VMoPt14 [Imm2]
functional: PET-OMat-S (machine-learned potential)
volume: 16 Å³ per atom

orthorhombic Ge5Si4C [Imm2, no. 44], -3% (001) biaxial strain
functional: DFT-r2SCAN
longest distance from Ge to its first shell of neighbours: 2.379 Å
strain normal to the (001) plane: 2.161 %

tetragonal calcium dicarbide [I4/mmm, no. 139], under biaxial strain of -3.6% in the (110) plane, other dimensions fixed
functional: GLLB-SC
remark: doubtful
mean electron effective mass: 0.43 electron masses

monoclinic Co2Pt5Ni3 [C2/m, no. 12], -0.8% (001) biaxial strain
functional: EAM (force field)
energy relative to the unstrained cell: 1.344 meV/atom
mean in-plane stress, positive in tension: -2.124 GPa

tetragonal ScGa2Al2 [I4/mmm, no. 139], fixed YbGa2Al2 cell
functional: DFT-HSE06
density of states within about 0.2 eV of the Fermi level: 0.427 states/eV per atom

triclinic bismuth orthoniobate [P-1, no. 2], under biaxial strain of +1% in the (010) plane, other dimensions fixed
functional: DFT-r2SCAN
mean distance to the nearest neighbour: 1.978 Å
shortest distance from O to its first shell of neighbours: 1.834 Å
longest distance from O to its first shell of neighbours: 2.370 Å

Mg2AgF5 [Cmcm]
functional: HISS+SOC
theoretical band gap: 5.3 eV

monoclinic Ge2Sn2TeSSe2 [Cm, no. 8], at 2 gigapascals
functional: r2SCAN+rVV10
volume: 24 Å³ per atom

monoclinic Sr3MoO6 [P2_1/c, no. 14], -2% (100) biaxial strain
functional: DFT-r2SCAN
volume: 15 Å³ per atom

tetragonal Hf2Ti2IrCu [P4/mmm, no. 123]
functional: DFT-PBEsol
density of states within about 0.2 eV of the Fermi level: 0.476 states/eV per atom

orthorhombic GaBN2 [Aem2, no. 39]
functional: PBE0
theoretical band gap: 4.7 eV

monoclinic BiSbSe3 [C2/m, no. 12]
functional: DFT-PBEsol
formation energy: 0.0 eV per atom

monoclinic Ti7Mn2 [C2/m, no. 12]
functional: DFT-PBEsol
volume: 15 Å³ per atom

orthorhombic CoFeBi2O8 [Cmmm, no. 65]
functional: DFT-HSE06
largest spin moment on one atom: 2.487 μB

tetragonal In3PAs2 [I-4m2, no. 119]
functional: r2SCAN+D3(BJ)
volume: 27 Å³ per atom

orthorhombic Ta2Ir5Mn [Amm2, no. 38]
functional: rSCAN
density of states within about 0.2 eV of the Fermi level: 0.413 states/eV per atom
spin polarisation near the Fermi level: 9.51 %
largest spin moment on one atom: 3.494 μB

rhombohedral In5Al2N3P4 [R3m, no. 160]
functional: DFT-PBEsol
volume: 19 Å³ per atom

ZnSnGePAs [P1], -1% biaxial strain in the (001) plane
functional: DFT (LDA)
volume: 21 Å³ per atom

hexagonal Ga2AlN2P [P6_3mc, no. 186]
functional: r2SCAN+rVV10
density of states within about 0.4 eV of the Fermi level: 0.053 states/eV per atom

MnCoGe [P-62m]
functional: DFT (LDA)
remark: doubtful: it includes the strain energy of another functional's geometry
formation energy: -0.1 eV per atom

monoclinic SbNO [Cc, no. 9]
functional: DD-r2SCANH
theoretical smallest direct gap: 4.011 eV

Sn2SiGe2 [R3m], -1.2% biaxial strain in the (0001) plane
functional: GFN1-xTB (tight binding)
volume: 27 Å³ per atom

Ti [Fm-3m]
functional: DFT-r2SCAN
volume: 17 Å³ per atom
lab value: Ti (P63/mmc): volume 17.66 Å³/atom (diffraction)

alpha-USrO4
functional: DFT-r2SCAN
static dielectric constant: 19

Hf2ZrNbS8 [P3m1], at 6 GPa
functional: r2SCAN+D3(BJ)
lattice constant a: 3.495 Å
lattice constant c: 21.90 Å
density: 5.719 g/cm³
mean distance to the nearest neighbour: 2.496 Å
shortest distance from Zr to its first shell of neighbours: 2.513 Å
longest distance from Zr to its first shell of neighbours: 2.515 Å

C4H3Cl2NS [P21/c]
functional: DFT (LDA)
hole mass (harmonic mean over directions): 2.638 m_e

BaCaCu8Sb4 [C2/m]
functional: DFT-r2SCAN
volume: 20 Å³ per atom

tetragonal Fe7Sn [I4/mmm, no. 139], -3% uniaxial deformation along [001]
functional: MN15-L
net magnetic moment: 2.4 μB per atom

orthorhombic carbon diselenide [Pna2_1, no. 33]
functional: rVV10
formation energy: 0.7 eV per atom

cubic Ba2LuWO6 [Fm-3m, no. 225]
functional: PET-OMAD-S (machine-learned potential)
volume: 14 Å³ per atom

Zn5STe4 [Imm2]
functional: DFT-PBEsol
lowest optical phonon at the zone centre (negative if imaginary): 42.23 cm⁻¹

TlCrF6 [R-3], +1.5% biaxial strain in the (0001) plane
functional: DFT-HSE06
theoretical band gap: 3.3 eV